Formula & Space group & Case & Method & Result & experimental value \\
\hline
GaInAsSb & P3m1 & - & DFT-LDA & C44 23.13 GPa & - \\
InGaN2 & P3m1 & -1% biaxial strain in the (10-10) plane & HSE06@PBE & theoretical E$_g$ (direct) 1.390 eV & In0.5Ga0.5N (alloy, wurtzite, P63mc): band gap = 1.75 eV (film, 295 K, optical absorption) \\
Bi2 Se1 Te2 & - & isolated sheet, in-plane uniaxial ε = -2%, ⊥ shortest lattice translation & r2SCAN meta-GGA & theoretical band gap 1.33 eV & - \\
Cu3Au-type PdCu$_3$ & - & - & DFT (PBE) & theoretical band gap 0.00 eV & PdCu3 (Fm-3m): band gap = 0 eV (a metal, no gap) \\
cubic Co1 Mo1 & Pm$\bar{3}$m & - & DFT (PBE) & average volume per atom 13.5 Å3/atom & - \\
diamond (C) & - & - & PW91 & average volume per atom 5.7 Å3/atom & volume = 5.67 Å³/atom (diffraction) \\
orthorhombic Al1 Au1 Se2 & Pmn2$_1$ & - & rVV10 & theoretical E$_g$ (direct) 0.302 eV & - \\
Cd4ZnHgTe6 & Pm & +1.5% uniaxial strain along [010] & r2SCAN meta-GGA & electron effective mass m* 0.07 m_0 & - \\